Calculated properties

* Na4CdOF4 [P4/mmm]: r2SCAN E_form -2.6 eV/atom
* Sb(SO4)F3 [P212121]: r2SCAN+rVV10 E_form -1.8 eV/atom
* GeAs2Se5 [C2]: r2SCAN+rVV10 E_form -0.2 eV/atom
* Sc2SnTe5 [C2/m]: r2SCAN+rVV10 E_form -0.9 eV/atom
* CdMgO6Se2 [R3], non-spin-polarized: r2SCAN+U E_form -1.4 eV/atom
* InTiO3 [P63/mmc]: r2SCAN+U E_form -2.5 eV/atom
* As2Se3Si3 [P-1]: r2SCAN+rVV10 E_form -0.2 eV/atom
* Fe2NbSb [P3m1]: r2SCAN+rVV10 E_form -0.2 eV/atom
* GeP4SnZn2 [I-4]: r2SCAN E_form -0.3 eV/atom
* zirconium silicide Zr6Si [Pbcm]: r2SCAN E_form -0.2 eV/atom
* PbZr3O2 [P-4m2]: r2SCAN+rVV10 E_form -2.0 eV/atom
* copper aluminum tin phosphide CuAl2Sn2P5 [P-4]: r2SCAN+rVV10 E_form -0.4 eV/atom
* intermetallic Ru3Pt3Ga [R-3m]: r2SCAN E_form -0.2 eV/atom
* Fe2Rh3Si [P4/nmm]: r2SCAN E_form -0.5 eV/atom
* TiGeF6 [R3]: r2SCAN E_form -3.1 eV/atom
* dimolybdenum nitride [P6_3/mmc]: r2SCAN E_form -0.3 eV/atom [experimental value: Mo2N (I41/amd): formation enthalpy -69.61 kJ/mol (powder, 298 K, combustion calorimetry)]
* manganese aluminum silicide MnAl2Si [P4_2/mnm]: r2SCAN E_form -0.2 eV/atom
* Co2Sb2Se5 [Pmc2_1]: r2SCAN+rVV10 E_form -0.2 eV/atom
* GaScSeTe2 [Cmc2_1]: r2SCAN+rVV10 E_form -1.1 eV/atom
* calcium yttrium antimonide Ca3Y2Sb4 [P2_12_12_1]: r2SCAN E_form -1.3 eV/atom
* Cu3ScO3 [P2/c], no spin: r2SCAN E_form -1.6 eV/atom
* BaBi2Si [P-1]: r2SCAN E_form -0.5 eV/atom
* Cu4FeIn8Mn3O20 [Pm]: r2SCAN+U E_form -1.7 eV/atom
* strontium cobalt ruthenium oxide Sr2CoRuO6 [C2/m]: r2SCAN+U E_form -2.1 eV/atom
* lanthanum gallium oxide LaGa3O3 [Pc]: r2SCAN E_form -2.0 eV/atom
* W4Cr [R-3m]: r2SCAN E_form 0.1 eV/atom
* Ba2GeSiP4 [Cmc21]: r2SCAN E_form -0.7 eV/atom
* Fe7Co3Al10 [P2/m]: r2SCAN E_form -0.3 eV/atom
* GeP2Sr5 [P6_3/mmc]: r2SCAN E_form -0.8 eV/atom
* TiGe5 [Pmma]: r2SCAN E_form 0.1 eV/atom
* CMg2N4Ti [Pm]: r2SCAN+rVV10 E_form -1.1 eV/atom
* intermetallic V3Tc3MnRu [P4mm]: r2SCAN+rVV10 E_form -0.3 eV/atom